DFT results

formula; symmetry; case; method; result; expt.
CsFeSiO4; #173; -; r²SCAN+U+rVV10; V/N 17 A^3/atom; -
HfSn2O6; #3; -; r²SCAN; net magnetic moment μ 0.0 μB per atom; -
KInSe2; #166; no spin; r²SCAN+rVV10; enthalpy of formation -1.1 eV per atom; -
Rb2Tl8S5; #5; -; r²SCAN+rVV10; "shear modulus μ 11 GPa; Young's modulus 28 GPa"; -
Ba2InNbO6; Fm-3m; -; the Bethe-Salpeter equation (on r²SCAN's bands); "lowest singlet exciton binding energy from the Bethe–Salpeter equation 1.061 eV; first bright exciton energy above S_1 498 meV; energy spacing from the lowest singlet exciton (S_1) to the first nondark one 498 meV; total oscillator strength density of the lowest-lying bright exciton 2.66 per nm³; lowest bright exciton oscillator strength for optimally polarised light 2.7 per nm³; singlet–triplet energy gap ΔE_ST 266.5 meV"; -
AgAsS2; #166; -; GGA-PBE; net magnetic moment μ 0.0 μB per atom; -
LiMg4B3N6; Im-3m; -; HSE; calculated E_g (direct) 2.40 eV; -
Cs4Au6S5; #157; -; GGA-PBE; net magnetic moment μ 0.0 μB per atom; -
Li3NbSeS3; #217; -; HSEsol; calculated band gap E_g 1.9 eV; -
PbS (lead(II) sulfide); #46; -; GGA-PBE; "crystal density 4.07 g/cm3; signed distance to the hull of all other phases (positive above) 141 meV per atom; cohesive energy per atom 3.41 eV per atom"; "PbS (Fm-3m): cohesive energy = 570 kJ/mol (heats of formation); PbS (galena, Fm-3m): density = 7.597 g/cm³ (at STP)"
Li5IO6; C2/m; -; GGA-PBE; enthalpy of formation -1.5 eV per atom; Li5IO6 (phase not stated): formation enthalpy = -2044 kJ/mol (298 K)
RbLaTi2O6; #38; -; r²SCAN; enthalpy of formation -3.3 eV per atom; -
Ac2CoMnO6; #12; -; r²SCAN+U fit to orders, Monte Carlo; T_C (energy-mapping method) 318 K; -
LaAl2Ge2; #164; -; r²SCAN; V/N 22 A^3/atom; volume = 22.43 Å³/atom (diffraction)
BOF (boron oxyfluoride); #173; -; r²SCAN+rVV10; calculated band gap E_g 9.6 eV; -
scotlandite (lead(II) sulfite); -; -; r²SCAN+rVV10; enthalpy of formation -1.4 eV per atom; PbSO3 (phase not stated): formation enthalpy = -669.9 kJ/mol (298 K)
Be2GaBS5; #1; -; r²SCAN; "crystal density 2.93 g/cm3; signed distance to the hull of all other phases (positive above) 47 meV per atom; cohesive energy per atom 4.35 eV per atom"; -
Na2CrMoN4; #82; -; r²SCAN+rVV10; calculated band gap E_g 0.2 eV; -
BaMg3S4; #121; -; r²SCANh; "calculated E_g (direct) 3.45 eV; crystal density 2.93 g/cm3; signed distance to the hull of all other phases (positive above) 125 meV per atom"; -
Co5Ga3; #55; double counting: fixed, kelvin: 600; PBEsol+DMFT at 600 K with a fixed double counting, paramagnetic; "DMFT bandgap E_g in the PM phase 0.0 eV; DFT+DMFT mass enhancement factor 2.1; DMFT electronic specific heat coefficient per formula unit 82.1 mJ/(mol K²); largest screened local moment along one axis from paramagnetic DMFT 0.8 μB; largest equal-time local moment along one axis in DMFT 1.60 μB"; -
LaEu2F7; #44; -; r²SCAN; enthalpy of formation -4.2 eV per atom; -
RbMn2N2; #139; -; r²SCAN; V/N 16 A^3/atom; -
Cs2PdBi2; #63; -; GGA-PBE; enthalpy of formation -0.4 eV per atom; -
CaBe2O3; #41; -; r²SCAN; "crystal density 3.21 g/cm3; signed distance to the hull of all other phases (positive above) 82 meV per atom; cohesive energy per atom 6.01 eV per atom"; -